{"compound": "orthorhombic germanium selenide", "experimental value": "band gap 1.14 eV (orthorhombic, single crystal)", "method": "PBE0@PBE", "calculated Eg [eV]": 1.82}
{"compound": "GeBi₂Sb₂Te₇", "space_group": "P3m1, no. 156", "method": "r²SCAN+rVV10+SOC", "volume per atom [Å³/atom]": 32.5}
{"compound": "ScIn₂AlO₆", "space_group": "R3, no. 146", "method": "GGA-PBEsol", "volume per atom [Å³/atom]": 11.3}
{"compound": "TaS₂ (tantalum disulfide)", "system": "sheet, in the unit cell of TaSe₂", "method": "GGA-PBE", "average nearest-neighbor distance [angstrom]": 2.520, "z_max − z_min of the atomic positions [angstrom]": 3.053, "mean bond length between the S site and its 3 nearest neighbours [angstrom]": 2.520}